Simulation summary

Al2B2PN3 (space group Fmm2) | r2SCAN+D3(BJ) (remark: doubtful) | harmonic average of the effective mass of holes over crystal directions: 0.660 m₀
YRh2 (space group Fd-3m), neutral H interstitial, 24-atom cell | PBEsol | largest atomic shift in the host crystal: 0.080 Å
chalcopyrite magnesium silicon phosphide (space group I-42d) | PET-OMat-S (machine-learned potential) | C44: 51.09 GPa | ν_H: 0.295 | speed of sound (longitudinal, polycrystalline): 7.135 km/s | polycrystalline transverse sound velocity: 3.849 km/s | Debye temperature derived from elastic moduli: 462.3 K
Ba₂ScTaO₆ (space group P4/mmm) | revPBE | theoretical band gap: 1.10 eV; vs lab value: Ba2ScTaO6 (Fm-3m): band gap 4.66 eV (powder, diffuse reflectance)